First-principles data

According to r2SCAN, BiFeAl₂O₆ (R3) (remark: not the ground state) has an a of 5.158 angstrom and a unit-cell edge length c of 13.30 angstrom. According to r2SCAN, neutral antisite Mo on the Be sublattice (Mo_Be) (12-fold site) in Be₁₂Mo (I4/mmm) (Mo-rich case, periodic cell with 52 atoms) has a defect formation enthalpy ΔHf of 3.57 eV. According to r2SCAN, the (10-10) surface of Mg2RuGa (P63/mmc) (7.5 Å film) has a specific surface energy of 1.54 J/m2. According to PBEsol, a V₃Mn₂Fe(101) slab (P4/mmm) (10.8 Å thick) has a magnetic moment per atom of 0.00 μ_B/atom. At the r2SCAN+SOC level, Al on the Si site (Al_Si) (next to 3 Co and 1 Ni) in TaCoNiSi₃ (R3m) (1 out of 12) shows a near-Fermi-level density of states (DOS, window half-width ≈ 0.4 eV) of 0.187 states/eV per atom. At the r2SCAN level, a PtPdTeSe₃(010) slab (Pc) (12.0 Å thick) shows a near-Fermi-level density of states (DOS, window half-width ≈ 0.2 eV) of 0.288 states/eV per atom. At the HSE06 level, Sb on the As site (Sb_As) (site 6 of 8) in InAl₃B₄As₈ (Cm) (1 out of 24) shows a near-Fermi-level density of states (DOS, window half-width ≈ 0.4 eV) of 0.031 states/eV per atom. At the HSE06 level, a TiPdP(001) slab (Pnma) (10.9 Å thick) (remark: doubtful: it includes the strain energy of another functional's geometry) shows a specific surface energy of 1.78 J/m2. At the HSE06 level, a neutral Br-site vacancy (V_Br) in a sheet of Bi₂O₂ClBr (in-plane strain εxx = εyy = -2%, 24 atoms per cell) shows a calculated largest spacing between adjacent energy levels near the Fermi level of 3.144 eV and a calculated energy of the lowest unoccupied state relative to the highest occupied state of 0.000 eV. According to PBEsol, an AuRhO₂(101̄0) slab (P6₃/mmc) (10.6 Å thick) has a specific surface energy of 1.15 J/m2. According to r2SCAN, the (001) surface of Ti2ZnN (Cmcm) (6.2 Å film) has a near-Fermi-level density of states (DOS, window half-width ≈ 0.2 eV) of 0.675 states/eV per atom. In experiments on undoped CdSe (zinc blende, F-43m), the band gap is 1.71 eV. According to LDA, Mg on the Cd site (Mg_Cd) in sphalerite-type cadmium(II) selenide (1 out of 16) has a calculated largest spacing between adjacent energy levels near the Fermi level of 0.429 eV and a calculated energy of the lowest unoccupied state relative to the highest occupied state of 0.429 eV. At the PBEsol level, the (11-20) surface of V2O3 (R-3) (4.8 Å film) shows a specific surface energy of 1.22 J/m2. At the PBEsol level, a RuRhTe₄(001) slab (P2₁/c) (12.8 Å thick) shows a specific surface energy of 0.77 J/m2. According to GAM, neutral antisite Rh on the Cu sublattice (Rh_Cu) (next to 6 Cu, 4 Pt and 2 Rh) in RhPt₂Cu₅ (I4/mmm) (periodic cell with 32 atoms) has a near-Fermi-level density of states (DOS, window half-width ≈ 0.4 eV) of 0.833 states/eV per atom. According to r2SCAN, Mn₂Ta₂O₇ (C2/m) (remark: not the ground state) has a reciprocal of the direction-averaged inverse hole effective mass of 1.844 m_e and a largest local spin magnetic moment μ_spin of 4.315 Bohr magnetons. According to optPBE-vdW, a Ta₂NbWC₃(112̄0) slab (R3m) (6.2 Å thick) has an E_vac − EF of 4.22 eV. According to PBEsol+DMFT, RuO2 (Pa-3) has a largest long-lived d-shell local moment in the paramagnetic state of 0.527 Bohr magnetons and a largest unscreened (instantaneous) d-shell local moment of 1.675 Bohr magnetons. According to WC, Ca₂Ag₅Zn₂ (P4/mmm) has a near-Fermi-level density of states (DOS, window half-width ≈ 0.4 eV) of 0.382 states/eV per atom. At the GAM level, ordered Mg₀.₅Zn₀.₅Se (Pna2₁) shows an effective mass of electrons of 0.16 m_e. According to r2SCAN+rVV10+SOC, La₂Ni₄InGa₃ (P4̄m2) has a near-Fermi-level density of states (DOS, window half-width ≈ 0.4 eV) of 0.728 states/eV per atom. According to r2SCAN, the (110) surface of ErCu2In (Fm-3m) (4.6 Å film) has a calculated band gap of 0.00 eV. At the SCAN+rVV10 level, a neutral Au-site vacancy (V_Au) in CsRbAuP (Amm2) (periodic cell with 32 atoms) (remark: doubtful: the moment doesn't fit the electron count, so bands are partly filled on this k-mesh) shows a net spin magnetic moment per cell of 0.791 Bohr magnetons and a largest local spin magnetic moment μ_spin of 0.121 Bohr magnetons. According to HSE06, Cd on the Al site (Cd_Al) in RbAlC₂O₆ (R3̄) (1 out of 4) (remark: doubtful: it includes the strain energy of another functional's geometry) has an energy of substitution of 7.56 eV. According to LDA (VWN), a 2D form of LaAuSTe (R3̄m) (1-layer) has a calculated band gap of 0.00 eV. At the r2SCAN level, a ScRh₄Ga₃(101̄0) slab (R3̄m) (5.0 Å thick) shows a specific surface energy of 1.90 J/m2. At the MVS level, Ru₂CoCu₄Al (R3m) shows a near-Fermi-level density of states (DOS, window half-width ≈ 0.4 eV) of 0.601 states/eV per atom, a spin polarization near EF of -27.12 % and a largest local spin magnetic moment μ_spin of 2.117 Bohr magnetons. At the r2SCAN level, Nb on the Mo site (Nb_Mo) (next to 4 S and 2 Se) in MoVS₃Se (P1) (1 out of 4) (remark: doubtful: it includes the strain energy of another functional's geometry) shows an energy of substitution of -0.77 eV. In the lab, MnCoGe (P63/mmc) shows an ordered moment of 2.4 μB (hexagonal Ni2In-type, for Mn, NMR). According to LDA, MnCoGe (P6₃/mmc) has a near-Fermi-level density of states (DOS, window half-width ≈ 0.2 eV) of 0.828 states/eV per atom, a spin polarization near EF of -14.03 % and a largest local spin magnetic moment μ_spin of 2.429 Bohr magnetons. At the PBEsol level, FrSnBr₃ (Pm3̄m) shows a VRH shear modulus G of 9.77 GPa, an E_VRH of 25.65 GPa, a single-crystal elastic constant C11 of 52.75 GPa and a single-crystal elastic constant C12 of 7.80 GPa. According to r2SCAN, D022 VPt3 (I4/mmm) has a calculated band gap of 0.00 eV. According to r2SCAN, neutral antisite In on the Ga sublattice (In_Ga) in InGaMgO₄ (R3m) (28-atom cell, μi = μi(pure element)) has a defect formation enthalpy ΔHf of 1.38 eV.